DFT results

crystal  space group  system  method  result  measured
CaMg3Nb5  Pmma  -  r2SCAN  net spin moment 0.00 μB per atom  -
TaMo2C2  Cmc21  compare: mixture  BEEF-vdW against the same mixture relaxed again  BEEF-vdW decomposition energy ΔEd (compound minus competing-phase mixture) 13 meV/atom  -
W9Si34  C2/m  no spin  r2SCAN  mean atomic volume 15.8 Å³ per atom  -
YMo2N5  Cmm2  -  r2SCAN  heat of formation -0.68 eV/atom  -
LiCuIn2Te4  Pc  -  r2SCAN+rVV10  mean atomic volume 31.2 Å³ per atom  -
V8WGe  I41/a  (001) surface  r2SCAN  E_vac − EF 3.74 eV  -
Fe2Pd3Al6  P-3m1  -  r2SCAN  density 6.26 g/cm3; energy relative to the most stable decomposition products 49 meV/atom; cohesive energy (E_coh) 4.50 eV/atom; DOS at the Fermi level 0.49 per eV per atom  -
ScOBr  R-3m  -  HSE06  computed E_gap 3.95 eV  -
Hg3SeS2  Cc  -  HSEsol  net spin moment 0.00 μB per atom  -
Ge5OSe4  C2  -  r2SCAN+rVV10  mean atomic volume 22.4 Å³ per atom  -
Hf2WO7  P4/nmm  -  r2SCAN+rVV10  heat of formation -2.96 eV/atom  -
kesterite Cu2ZnSiS4  I-4  -  r2SCAN  mean atomic volume 17.9 Å³ per atom  Cu2ZnSiS4 (Pmn21): volume 18.26 Å³/atom (296 K, diffraction)
SrCd2Te2O7  C2  element: Cd  r2SCAN-L  change of ¹¹³Cd's mean shielding with volume 8.08 ppm per %; largest ¹¹³Cd shielding span 452 ppm  -
La2Mo2O7  I41/a  bands: r2scan, kelvin: 600  r2SCAN+DMFT on the frontier bands at 600 K, paramagnetic  computed paramagnetic-state energy gap from dynamical mean-field theory applied to the frontier bands 1.2 eV; persistent local magnetic moment (frontier-band DMFT) 2 μ_B  -
La2NiO3(O2)  Cc  -  r2SCAN+U  heat of formation -2.65 eV/atom  -
WNiP  P-62m  -  r2SCAN  centroid of the occupied nickel d states -3.12 eV  -
Cu2Ga2O5  P-1  -  r2SCAN  heat of formation -1.47 eV/atom  -
In3WO6  P-1  -  HSE06  heat of formation -1.47 eV/atom  -
wurtzite MgTe  P63mc  gap: G0W0, wavelength: 589, thickness: 500  G₀W₀@r2SCAN  computed G0W0 band gap to which the spectrum is shifted 4.14 eV  band gap 3.49 eV (β, wurtzite, direct)
hauerite (MnS2)  Pa-3  -  r2SCAN+rVV10  maximum local magnetic moment 4.24 μ_B; spontaneous magnetization 0.00 T; energetic preference for ferromagnetism over the lowest-lying alternative ordering -127 meV per magnetic atom  ordered moment 5 μB (for Mn, 4.2 K)
MgW2N4  R-3m  -  HSE06  computed E_gap 2.07 eV  -
CuMgNiCoSe4  P4/nmm  -  r2SCAN+rVV10  mean atomic volume 17.4 Å³ per atom  -
GdNiO2  C2/m  -  r2SCAN+U  maximum local magnetic moment 6.85 μ_B; spontaneous magnetization 0.00 T; energetic preference for ferromagnetism over the lowest-lying alternative ordering -7 meV per magnetic atom  -
Fr4SrCdPo4  I222  -  r2SCAN+rVV10  shear modulus G 3 GPa; Young's modulus (Y) 9 GPa  -